Computed values

crystal, space group, system, method, remark, result, observed
scandium lead titanium oxide (Sc2PbTiO6), "Pmn2_1, #31", -, DFT-PBE, -, formation energy -2.82 eV/atom, -
TaSn3S7Se, "P3m1, #156", -, rev-vdW-DF2, -, theoretical band gap 0.00 eV, -
cadmium zinc sulfide (CdZn2S3), "P3m1, #156", "+1.6% biaxial strain in the (0001) plane, other dimensions held", DFT-PBEsol, -, mean distance to the nearest neighbour 2.369 Å; shortest distance from S to its first shell of neighbours 2.325 Å; longest distance from S to its first shell of neighbours 2.531 Å, -
hafnium zirconium tantalum nitride (HfZr2TaN4), "P4mm, #99", -, MACE-MPA-0 (machine-learned potential), without LO-TO splitting, highest zone-center phonon 522 cm-1, -
PbSi5C3Ge3, "P3m1, #156", at 8 GPa, DFT-r2SCAN, doubtful, density of states within about 0.4 eV of the Fermi level 0.252 states/eV per atom, -
calcium aluminum silicide (CaAl2Si2), "P-3m1, #164", -, vdW-DF-C09, -, density of states within about 0.2 eV of the Fermi level 0.138 states/eV per atom, -
Co7Ge4, P-6m2, -, SevenNet-0 (machine-learned potential), -, volume 12.4 Å³/atom, -
SnBi, I-4m2, +3.6% biaxial strain in the (100) plane, DFT-PBE, -, "density of states within about 0.2 eV of the Fermi level 0.542 states/eV per atom; mean Fermi velocity 11.57 10⁵ m/s; mean in-plane stress, positive in tension 0.393 GPa", -
CsCdI2Br, "Pmmm, #47", +2.4% uniaxial strain along [010], DFT (LDA), -, volume 36.8 Å³/atom, -
ordered KCl0.5Br0.5, "R-3m, #166", -, DFT-PBE, -, lattice constant a 4.619 Å; lattice constant c 22.68 Å; density 2.300 g/cm³; mean distance to the nearest neighbour 3.244 Å; shortest distance from Br to its first shell of neighbours 3.321 Å; longest distance from Br to its first shell of neighbours 3.321 Å, -
ScInN2, P4/mmm, +1.12% shear strain between [100] and [001], MACE-MPA-0 (machine-learned potential), -, lowest optical phonon at the zone centre (negative if imaginary) 145.5 cm⁻¹, -
Se, "R-3, #148", -, r2SCAN+D3(BJ), -, volume 27.3 Å³/atom, volume 27.51 Å³/atom (diffraction)